PET-MAD-S 1.6 (machine-learned potential) gives niobium arsenide [P-6m2, hexagonal] a volume of 17 Å³ per atom. Experiment gives NbAs (I41md) a volume of 17.39 Å³/atom (diffraction).
MACE-MPA-0 (machine-learned potential) predicts that Pb2CuCdO4 [P4/mmm, tetragonal] has a volume of 17 Å³ per atom.
GGA-PBEsol gives RhCoPd2 [C2/m, monoclinic] a volume of 13 Å³ per atom.
DFT-LDA gives YAl3O6 [R3, rhombohedral] a volume of 9 Å³ per atom.